Computed values

Se (P3<sub>1</sub>21, #152), +2.4% isotropic strain within the (0001) plane
functional: PET-OMat-S+D3(BJ) (machine-learned potential)
energy relative to the unstrained cell: 2.618 meV/atom
mean in-plane stress, positive in tension: 0.684 GPa

rhombohedral CuPTe2 (R-3m)
functional: DFT (PBEsol)
density: 6.952 g/cm³
mean distance to the nearest neighbour: 2.735 Å
lattice constant a: 3.895 Å
lattice constant c: 19.07 Å
mean distance from the P site to its 6 nearest neighbours: 2.793 Å

In2V2O3S3 (C2), +1.6% biaxial strain in the (001) plane
functional: DFT (PBE)
volume: 17 Å³/atom

In<sub>3</sub>Ga<sub>5</sub>Te<sub>3</sub>Se<sub>5</sub> (P3m1, #156), +1.5% isotropic strain within the (0001) plane
functional: PBE+D3(BJ)
lattice constant a: 4.038 Å
lattice constant c: 32.53 Å
density: 5.315 g/cm³
mean distance to the nearest neighbour: 2.601 Å
shortest distance from Se to its first shell of neighbours: 2.556 Å
longest distance from Se to its first shell of neighbours: 2.664 Å

AlB<sub>3</sub>P<sub>4</sub> (P-6m2, #187)
functional: PBE+D3(BJ)
formation energy: 0.5 eV/atom

Sc3B5As8 (Pm), on the lattice of Al3B5As8
functional: DFT-LDA
density of states within about 0.4 eV of the Fermi level: 0.344 states/eV per atom

rock-salt AgF (Fm-3m), +0.5% biaxial strain in the (110) plane
functional: AM05
remark: doubtful
density of states within about 0.2 eV of the Fermi level: 0.192 states/eV per atom

Mg<sub>4</sub>SnGeSi<sub>2</sub>O<sub>12</sub> (P1, #1), -1% isotropic strain within the (100) plane
functional: SevenNet-l3i5 (machine-learned potential)
energy relative to the unstrained cell: 1.022 meV/atom
mean in-plane stress, positive in tension: -1.298 GPa

TaSbSe<sub>5</sub> (I4mm, #107)
functional: MACE-MPA-0 (machine-learned potential)
remark: without LO-TO splitting
highest zone-center phonon: 253 cm-1

Al<sub>2</sub>TaRu<sub>3</sub> (P4/mmm, #123)
functional: DFT (PBEsol)
remark: doubtful: it includes the strain energy of another functional's geometry
formation energy: -0.6 eV/atom

SnGe4Se2Te3 (I4mm)
functional: PET-OMat-S (machine-learned potential)
volume: 27 Å³/atom

Hf4ZrC2N3 (Imm2), +0.5% biaxial strain in the (001) plane
functional: PBE+SOC
density of states within about 0.2 eV of the Fermi level: 0.268 states/eV per atom

Ga<sub>2</sub>TeSe (R3m, #160), -1.5% isotropic strain within the (0001) plane
functional: PBE+D3(BJ)
volume: 27 Å³/atom

Al<sub>3</sub>PAs<sub>2</sub> (I-4m2, #119), +2.25% strain applied along the [100] axis
functional: r2SCAN meta-GGA
calculated band gap: 1.7 eV

GaAlSb2 (R3m), -3% uniaxial strain along [11-20]
functional: PET-OMat-S (machine-learned potential)
volume: 30 Å³/atom

FeCo3 (Pm-3m)
functional: optB88-vdW
elastic constant C44: 127.2 GPa
largest spin moment on one atom: 2.529 μB
Poisson's ratio (Hill average): 0.316
longitudinal speed of sound in a polycrystal: 6.058 km/s
transverse speed of sound in a polycrystal: 3.141 km/s
elastic Debye temperature: 471.1 K

BaPbSn2O6 (Pmm2)
functional: B3LYP
calculated band gap: 2.6 eV

Al2PBi (R3m)
functional: r2SCAN meta-GGA
formation energy: -0.2 eV/atom

C15 TaV<sub>2</sub>, at the lattice parameters of HfV<sub>2</sub>
functional: rVV10
calculated band gap: 0.0 eV
experimental value: unstrained TaV2 (C-15, Fd-3m): band gap = 0 eV (a metal, no gap)

NaMnP (P4/nmm, #129)
functional: AM05
magnetic moment: 0.5 μB/atom

GeSe<sub>2</sub>, two-dimensional crystal
functional: DFT (PBEsol)
formation energy: -0.1 eV/atom

PtReSe<sub>2</sub>Te<sub>2</sub> (Pm, #6)
functional: DFT-LDA
density of states within about 0.2 eV of the Fermi level: 0.542 states/eV per atom

HfSSe (P3m1)
functional: optB88-vdW
volume: 24 Å³/atom

CuO (P4<sub>2</sub>/mmc, #131), +3% isotropic strain within the (001) plane
functional: vdW-DF-cx
volume: 11 Å³/atom
experimental value: unstrained CuO (C2/c): volume = 10.11 Å³/atom (diffraction)

KLuSeTe (Pmm2, #25)
functional: DFT (PBE)
remark: doubtful
hole mass (harmonic mean over directions): 0.889 m_e

Pb<sub>6</sub>SSe<sub>2</sub>Te<sub>3</sub> (C2/m, #12)
functional: LAK
remark: doubtful
electron effective mass: 0.17 m_e

W2SSeTe2 (P3m1)
functional: HSE06@PBE
calculated smallest direct gap: 1.518 eV

Hf<sub>4</sub>Co<sub>7</sub>Ge<sub>6</sub> (Im-3m, #229), -4.5% isotropic strain within the (001) plane
functional: DFT (PBE)
density of states within about 0.4 eV of the Fermi level: 0.454 states/eV per atom
energy relative to the unstrained cell: 64.81 meV/atom
mean in-plane stress, positive in tension: -17.38 GPa

Na<sub>2</sub>Hf<sub>3</sub>Cl<sub>8</sub> (R3m, #160)
functional: WC
remark: doubtful: it includes the strain energy of another functional's geometry
formation energy: -1.6 eV/atom

half-Heusler ScNiSb
functional: mBJ
remark: doubtful: the gap is so narrow that the bands may be inverted
hole mass (harmonic mean over directions): 0.335 m_e

Gd<sub>6</sub>Ni<sub>2</sub>Ga (Immm, #71)
functional: PBE+U
magnetic moment: 5.0 μB/atom

HgBa2Ca2Mn3O8 (P4/mmm), on the lattice of HgBa2Ca2Cu3O8
functional: DFT (PBEsol)
calculated band gap: 0.0 eV